Calculated properties

Calculations on the (10-11) surface of Ti5FeSb6 (P-3m1) with DFT-r2SCAN yield a surface energy of 1.17 J/m2.
With DFT-r2SCAN, we obtain for Y2MoN3 (Pnma) a volume of 12.8 Å³/atom.
Experiment gives GeTeSe (α) a density of 5.6 g/cm³. Calculations on GeTeSe (Cc) with r2SCAN+rVV10 yield a density of 5.04 g/cm³, an energy above competing phases of 22 meV/atom and a cohesive energy of 3.24 eV/atom.
With DFT-r2SCAN, we obtain for BeAlBO4 (Pc) a density of 3.07 g/cm³, an energy above competing phases of 56 meV/atom and a cohesive energy of 6.48 eV/atom.
Calculations on tetragonal V2PdZn (P4/mmm) with DFT-PBEsol yield a density of 8.54 g/cm³, an energy above competing phases of 159 meV/atom and a states at Fermi level of 1.03 per eV per atom.
Experimentally, SiP2O7 (P21/c) has a volume of 10.88 Å³/atom (diffraction). With DFT-r2SCAN, we obtain for SiP2O7 (P21) (no spin) a volume of 9.8 Å³/atom.
With r2SCAN+rVV10, we obtain for Cu2SnPS4F (P21) a formation energy of -0.71 eV/atom.
With DFT-r2SCAN, we obtain for a (2 0 1)-oriented α-tellurium dioxide surface (P41212) a surface energy of 0.47 J/m2.
With DFT-r2SCAN, we obtain for monoclinic SrZn3O4 (P21) a calculated band gap of 1.90 eV.
With r2SCAN+rVV10, we obtain for trigonal MgCoTe3 (P-3) a formation energy of -0.44 eV/atom.
Calculations on a (01-11)-oriented trigonal NaCaNdF6 surface (P3) with DFT-r2SCAN yield a surface energy of 0.73 J/m2.
Calculations on monoclinic AgTiNbO5 (C2/m) with DFT-r2SCAN yield a magnetic moment of 0.00 μB/atom.
With DFT-r2SCAN, we obtain for cubic YCoNi4 (F-43m) a density of 8.02 g/cm³, an energy above competing phases of 123 meV/atom, a cohesive energy of 4.72 eV/atom and a states at Fermi level of 0.77 per eV per atom.
With DFT-r2SCAN, we obtain for GeSi3 (C2/m) a volume of 20.8 Å³/atom.
With r2SCAN+rVV10, we obtain for trigonal GeSe3S (P31) a calculated least direct gap of 1.84 eV.
With DFT-r2SCAN, we obtain for triclinic Na2W4O13 (sodium tetratungstate) (P-1) a volume of 14.5 Å³/atom.